Calculations on Sn₈Cu₇Au (P2/m) with MS-B86bl yield an average DOS within approximately ±0.4 eV of the Fermi level of 0.326 states/eV per atom. With GGA-PBEsol, we obtain for VTaN (P3m1) a Debye temperature (elastic) of 506.8 K. With PET-OMAD-S (machine-learned potential), we obtain for a neutral vacancy on the Ga sublattice (site 2 of 3) in Ga₅InAs₆ (P-4m2) (24-atom cell, from the pure elements) a formation energy of 3.14 eV. With PBEsol+DMFT, we obtain for the (100) surface of InCrO3 (Pnma) (8.0 Å film) (remark: not the ground state) a maximum long-time d-shell magnetic moment in the paramagnetic phase of 2.906 μB and a max. d-shell μ_inst of 3.047 μB. With MACE-MPA-0 (machine-learned potential), we obtain for V substituting for Mo (site 3 of 4) in TaMo4Se10 (P1) (1 in 8) (remark: doubtful: it includes the strain energy of another functional's geometry) a substitution energy E_sub of -0.07 eV. Calculations on Co₅Ge₃ (P6₃/mcm) with GGA-PBEsol yield an atomic volume of 11.9 Å³/atom. Calculations on neutral interstitial Cd in Cd₃MgSeTe₃ (R3m) (32-atom cell, from the pure elements) with GGA-PBEsol yield a formation energy of 1.91 eV. Calculations on Zr incorporated on the Mo sublattice in epsilon-MoO₃ (1 in 8) with r2SCAN+rVV10 yield a calculated largest energy gap near the Fermi level of 1.190 eV and a calculated energy of the lowest unoccupied state relative to the highest occupied state of 0.439 eV. Experimentally, undoped MoO3 (orthorhombic alpha-MoO3, Pnma) has a band gap of 3.2 eV. Calculations on rutile VO₂ with PBEsol+SOC yield a net spin moment of 0.33 μB per atom. With GGA-PBEsol, we obtain for AlZnCuCa (R3m) a calculated band gap of 0.00 eV. Calculations on Zn incorporated on the Ga sublattice (9-fold site) in Ga₄Pd₆Y (P-6m2) (1 in 12) with vdW-DF3-opt1 (remark: doubtful: it includes the strain energy of another functional's geometry) yield a substitution energy E_sub of 0.61 eV. With GAM, we obtain for the neutral vacancy (site 2 of 2) in Ir (C2/m) (27-atom cell, from the pure elements) (remark: doubtful: it includes the strain energy of another functional's geometry) a formation energy of 2.39 eV.